{"compound": "TaVC", "space_group": "P3m1", "method": "LDA", "density of states within about 0.2 eV of the Fermi level [states/eV per atom]": 0.420, "mean Fermi velocity [10⁵ m/s]": 2.534}
{"compound": "CdCu3S3Se", "space_group": "Amm2", "method": "PBE+D3(BJ)", "density of states within about 0.2 eV of the Fermi level [states/eV per atom]": 0.800}
{"compound": "Ti3Al", "space_group": "P63/mmc", "system": "+3.6% shear strain between [0001] and [1-100]", "method": "PBEsol", "energy relative to the unstrained cell [meV/atom]": 4.085, "shear stress [GPa]": 2.279}
{"compound": "ZrWO5", "space_group": "I4mm", "method": "PBE", "theoretical band gap [eV]": 1.41}
{"compound": "ordered SnS0.75Se1.25", "space_group": "Cm", "system": "Cm order with 54% unlike pairs", "method": "PBE+D3(BJ)", "density [g/cm³]": 5.464, "mean distance to the nearest neighbour [Å]": 2.651, "lattice constant a [Å]": 24.64, "lattice constant b [Å]": 3.779, "lattice constant c [Å]": 6.531, "β of the conventional cell [°]": 105.2}
{"compound": "KCo2In9", "space_group": "P6/mmm", "system": "at 2 GPa", "method": "vdW-DF", "density of states within about 0.4 eV of the Fermi level [states/eV per atom]": 0.429}
{"compound": "Ag3Al", "space_group": "Fm-3m", "method": "PBE", "density of states within about 0.2 eV of the Fermi level [states/eV per atom]": 0.276, "mean Fermi velocity [10⁵ m/s]": 13.03}
{"compound": "MgRhGe3", "space_group": "I4mm", "method": "LAK", "density of states within about 0.2 eV of the Fermi level [states/eV per atom]": 0.323}
{"compound": "CsLaTi2O6", "space_group": "P4/mmm", "method": "PBE", "volume [Å³/atom]": 12.9}
{"compound": "fcc Ag", "method": "optB86b-vdW", "elastic constant C44 [GPa]": 49.19, "Poisson's ratio (Hill average)": 0.364, "longitudinal speed of sound in a polycrystal [km/s]": 3.789, "transverse speed of sound in a polycrystal [km/s]": 1.751, "elastic Debye temperature [K]": 227.8, "experimental value": "C44 45.4 GPa (cubic, 298 K), Poisson's ratio 0.367 (293 K, isotropic aggregate), longitudinal speed of sound 3.65 km/s (polycrystal, 295 K), transverse speed of sound 1610 m/s (298 K), Debye temperature 216 K (from elastic constants, from sound velocities)"}
{"compound": "ordered W0.5Mo0.5S1.5Se0.5", "space_group": "Cm", "method": "PBE+D3(BJ)", "shortest distance from W to its first shell of neighbours [Å]": 2.395, "longest distance from W to its first shell of neighbours [Å]": 2.527}
{"compound": "GeSiO4", "space_group": "Cmmm", "system": "-0.75% biaxial strain in the (001) plane", "method": "rigid-ion Morse (force field)", "energy relative to the unstrained cell [meV/atom]": 1.536, "mean in-plane stress, positive in tension [GPa]": -3.748}
{"compound": "SrCd2Sb2", "space_group": "P-3m1", "method": "LDA", "formation energy [eV/atom]": -0.50}
{"compound": "Sr2CdWO6", "space_group": "Imm2", "method": "r²SCAN+D3(BJ)-ATM", "remark": "doubtful: it includes the strain energy of another functional's geometry", "formation energy [eV/atom]": -2.60}
{"compound": "TiNbN2", "space_group": "R-3m", "method": "PBE", "density [g/cm³]": 6.876, "mean distance to the nearest neighbour [Å]": 2.147}
{"compound": "Pt3RhAl4", "space_group": "R3", "method": "MACE-MPA-0 (machine-learned potential)", "remark": "without LO-TO splitting", "highest zone-center phonon frequency [cm-1]": 320}
{"compound": "ordered BaZr0.5Ti0.5O3", "space_group": "P4/mmm", "system": "+2% biaxial strain in the (110) plane, other dimensions held", "method": "r2SCAN", "mean electron effective mass [m_e]": 0.72}
{"compound": "GeSSe", "space_group": "C2/m", "method": "LDA", "remark": "doubtful: it includes the strain energy of another functional's geometry", "formation energy [eV/atom]": -0.23}
{"compound": "Li4SnH4", "space_group": "I4/m", "method": "revPBE", "density of states within about 0.2 eV of the Fermi level [states/eV per atom]": 0.153}
{"compound": "LiInSn2As4", "space_group": "I-4", "system": "at 3 GPa", "method": "PBE", "hole mass (harmonic mean over directions) [m_e]": 0.121}
{"compound": "ordered TaAs0.5P0.5", "space_group": "Imm2", "system": "+1.6% biaxial strain in the (100) plane", "method": "PBEsol", "energy relative to the unstrained cell [meV/atom]": 8.193, "mean in-plane stress, positive in tension [GPa]": 5.080}
{"compound": "TiNb3Ru4", "space_group": "P4/mmm", "method": "SevenNet-0 (machine-learned potential)", "elastic constant C44 [GPa]": 34.19, "Poisson's ratio (Hill average)": 0.450, "longitudinal speed of sound in a polycrystal [km/s]": 5.234, "transverse speed of sound in a polycrystal [km/s]": 1.582, "elastic Debye temperature [K]": 213.9}
{"compound": "ordered Sn1.5Ge1.5N4", "space_group": "Imm2", "method": "MACE-MPA-0+D3(BJ) (machine-learned potential)", "bulk modulus [GPa]": 202}
{"compound": "ordered PbGeSeTe0.5S0.5", "space_group": "Pm", "method": "rVV10", "mean distance from the Pb site to its first shell of neighbours [Å]": 3.254}